DFT results

1. BaGa2Si2O8 (C2/c): r2SCAN+D4 lattice constant a 13.458 Å, lattice constant b 13.210 Å, lattice constant c 8.717 Å, cell angle β 100.88 degrees
2. monoclinic germanium monophosphide: LAK lattice constant a 16.561 Å, lattice constant b 3.683 Å, lattice constant c 9.778 Å, cell angle β 106.74 degrees [measured: a = 15.195, b = 3.634, c = 9.194 Å (single crystal, single-crystal X-ray diffraction, on the paper's own axes)]
3. orthorhombic LaInO3 (Pnma): HSEsol lattice constant a 5.899 Å, lattice constant b 8.159 Å, lattice constant c 5.671 Å [measured: a = 5.941, b = 8.219, c = 5.725 Å (orthorhombic perovskite, single crystal, Pnma setting, on the paper's own axes)]
4. CoTiO$_{3}$ (cobalt titanium trioxide) (R$\bar{3}$, no. 148): DFT (PBE) lattice constant a 5.063 Å, lattice constant c 13.997 Å [measured: a = 5.066, c = 13.918 Å (ilmenite type, 298 K, X-ray diffraction)]
5. ThOS (thorium oxide sulfide) (P4/nmm, no. 129): revTPSS lattice constant a 3.968 Å, lattice constant c 6.756 Å [measured: a = 3.958, c = 6.747 Å (100 K, diffraction)]
6. GdPt (Pnma, no. 62): revPBE lattice constant a 7.247 Å, lattice constant b 4.553 Å, lattice constant c 5.682 Å [measured: a = 7.164, b = 4.458, c = 5.574 Å (diffraction, on the paper's own axes)]
7. scheelite lithium gadolinium tetrafluoride: rVV10 lattice constant a 5.240 Å, lattice constant c 11.055 Å
8. DyFeO3 (Pnma): revPBE+D3 lattice constant a 5.635 Å, lattice constant b 7.595 Å, lattice constant c 5.255 Å [measured: a = 5.596, b = 7.629, c = 5.301 Å (293 K, diffraction, on the paper's own axes)]
9. Fe$_{2}$GeO$_{4}$ (iron(II) orthogermanate) (Fd$\bar{3}$m, no. 227): r2SCAN+D3 (remark: D3 may have made this false) lattice constant a 8.361 Å [measured: a = 8.411 Å (spinel, normal spinel)]
10. pyrite-type manganese disulphide: HSEsol lattice constant a 6.029 Å [measured: a = 6.101 Å (single crystal, single-crystal X-ray diffraction)]
11. gray As (R-3m): HSE06+D3 lattice constant a 3.728 Å, lattice constant c 10.044 Å [measured: a = 3.76, c = 10.55 Å (α (A7), hexagonal axes)]
12. BaZnOS (barium zinc oxysulfide) (Cmcm, no. 63): r2SCAN0 lattice constant a 3.953 Å, lattice constant b 12.856 Å, lattice constant c 6.106 Å [measured: a = 3.962, b = 12.854, c = 6.117 Å (240 K, diffraction, on the paper's own axes)]
13. antifluorite Li2Se (Fm-3m): DFT (PBEsol) lattice constant a 5.946 Å [measured: a = 6.002 Å (antifluorite)]
14. Tl$_{3}$AsSe$_{3}$ (thallium arsenic selenide) (R3m, no. 160): revPBE (remark: it relaxed far from the starting structure) lattice constant a 10.592 Å, lattice constant c 7.948 Å [measured: a = 9.87, c = 7.094 Å (diffraction)]
15. Ni (nickel) (Fm$\bar{3}$m, no. 225): DFT (PBEsol) lattice constant a 3.463 Å [measured: a = 3.524 Å (fcc)]
16. Ni2TaAl (Fm-3m): PBE+D3 lattice constant a 5.924 Å [measured: a = 5.96 Å]